| Formula | Space group | System | measured | Theory | Remark | Result |
|---|---|---|---|---|---|---|
| In3PAsBi | Pm | - | - | GGA-PBEsol | - | calculated energy gap 0.00 eV |
| Ni2PAsS2 | P21 | +2% biaxial strain in the (001) plane | - | GGA-PBEsol | - | mean density of states in a window of roughly ±0.4 eV centred on EF 0.520 states/eV per atom |
| LaCrGe3 | P63/mmc | -3% biaxial strain in the (0001) plane | unstrained LaCrGe3 (hexagonal BaNiO3-type, P63/mmc): ordered moment 1.22 μB (for Cr, neutron diffraction) | GGA-PBEsol | - | mean density of states in a window of roughly ±0.2 eV centred on EF 0.375 states/eV per atom; spin polarization near the Fermi level -63.47 %; largest atomic spin magnetic moment 1.330 μB; strain energy per atom 30.83 meV atom⁻¹; average in-plane stress (σxx + σyy)/2 (tensile > 0) -9.355 GPa |
| AlSb | P4/mmm | - | AlSb (F-43m): volume 28.86 Å³/atom (diffraction) | PET-MAD-S 1.6 (machine-learned potential) | - | average volume per atom 23.8 Å³ per atom |
| MgCdSSe | R3m | +2.25% uniaxial strain along [11-20] | - | GLLB-SC | - | effective mass of electrons 0.21 m0 |
| Pt3SSe5 | P3m1 | -1.5% uniaxial strain along [11-20], other dimensions held | - | PBE+D3(BJ) | - | mean density of states in a window of roughly ±0.2 eV centred on EF 0.216 states/eV per atom; strain energy per atom 2.767 meV atom⁻¹; σ (uniaxial, tension positive) -3.046 GPa |
| rutile titanium dioxide | - | - | - | GGA-PBE | doubtful: it includes the strain energy of another functional's geometry | energy per atom referenced to the C2/m structure 36.55 meV atom⁻¹ |
| Ta2Nb3N5 | Cm | - | - | GGA-PBE | - | formation energy per atom -1.17 eV atom⁻¹ |
| CdZnTe2 | P3m1 | - | - | GGA-PBE | - | average volume per atom 32.9 Å³ per atom |
| Pt2CuAl6 | I4/mmm | +0.75% biaxial strain in the (001) plane | - | MACE-MPA-0 (machine-learned potential) | - | strain energy per atom 0.744 meV atom⁻¹; average in-plane stress (σxx + σyy)/2 (tensile > 0) 0.941 GPa |
| CaF2-type cobalt disilicide | - | - | - | PW91 | without LO-TO splitting | top zone-centre optical mode 330 cm^-1 |
| GeSi7 | P-43m | -1% uniaxial strain along [111] | - | GW (G0W0@PBE) | - | calculated direct gap Eg,dir 0.778 eV |
| LiIn | Fd-3m | - | - | PBEsol+SOC | - | mean density of states in a window of roughly ±0.2 eV centred on EF 0.225 states/eV per atom; mean Fermi speed 5.727 10⁵ m/s |
| CoIr | P4/nmm | P4/nmm order with 17% unlike pairs | - | r²SCAN | - | mean density of states in a window of roughly ±0.4 eV centred on EF 1.030 states/eV per atom; spin polarization near the Fermi level -41.29 %; largest atomic spin magnetic moment 2.006 μB |
| MnV | P-6m2 | - | - | GGA-PBEsol | - | magnetic moment per atom 0.70 μB/atom |
| α-GeSe | Pnma | - | - | DFT-LDA | doubtful: it includes the strain energy of another functional's geometry | energy relative to the rock-salt phase 23.98 meV atom⁻¹ |
| Mo2Ir | Fm-3m | on the lattice of Mo2Co | - | GGA-PBEsol | - | mean density of states in a window of roughly ±0.2 eV centred on EF 0.771 states/eV per atom; mean Fermi speed 4.724 10⁵ m/s |
| ZrCl4 (zirconium tetrachloride) | P2/c | +1.5% biaxial strain in the (010) plane, other dimensions held | - | PBE+D3(BJ) | - | average nearest-neighbor distance 2.399 Å; shortest Cl–neighbor distance in the first coordination shell 2.327 Å; distance from Cl to its farthest first-shell neighbor 2.678 Å |
| YGa5N6 | P-3m1 | - | - | PET-OMAD-S (machine-learned potential) | - | average volume per atom 10.2 Å³ per atom |
| Si2CGe | P3m1 | - | - | GGA-PBE | - | average volume per atom 15.4 Å³ per atom |
| Mn3Co3Pt2 | P4mm | -2% biaxial strain in the (001) plane | - | GGA-PBE | not the ground state | spin polarization near the Fermi level -28.01 %; largest atomic spin magnetic moment 3.426 μB; average in-plane stress (σxx + σyy)/2 (tensile > 0) -4.335 GPa |
| NbSSe | - | nanosheet, on the lattice of MoSSe | - | DFT-LDA | doubtful | work function Φ 5.90 eV |
| NbPtSe2Te2 | Pm | - | - | PBE+D3(BJ) | - | average distance from the Nb site to its 6 nearest neighbors 2.706 Å |
| CsAgO | I4/mmm | -1% biaxial strain in the (001) plane | - | GGA-PBE | - | strain along the (001) plane normal 0.737 % |
| zinc-blende ZnSe | F-43m | - | bulk modulus 60 GPa (cubic ZnS type, mean cation polyhedral modulus, equals crystal's by symmetry) | PBE+U | - | compression modulus 57 GPa |
| GeTe (germanium telluride) | - | nanosheet | - | HSE | - | electron affinity (EA) 4.37 eV |
| Cr6Co6B | Fd-3m | - | - | GGA-PBE | - | magnetic moment per atom 0.00 μB/atom |
| Mg2CdHg2Te5 | I-4m2 | -3% biaxial strain in the (110) plane | - | GGA-PBE | - | direction-averaged hole mass mh (harmonic mean) 0.166 m0 |
| LuVCd | I4mm | on the lattice of ScVCd | - | GGA-PBEsol | - | mean density of states in a window of roughly ±0.2 eV centred on EF 0.689 states/eV per atom; mean Fermi speed 3.379 10⁵ m/s |
| fluorite zirconia | - | - | ZrO2 (monoclinic, P21/c): highest zone-centre phonon 757 cm⁻¹ (highest Raman-active mode, Raman spectroscopy) | MACE-MPA-0 (machine-learned potential) | without LO-TO splitting | top zone-centre optical mode 537 cm^-1 |
| wurtzite MgSe | P63mc | - | - | rSCAN | - | average volume per atom 26.1 Å³ per atom |
| cubic cadmium selenide | F-43m | - | band gap 1.7 eV (zincblende, 300 K) | HSE | - | calculated direct gap Eg,dir 1.429 eV |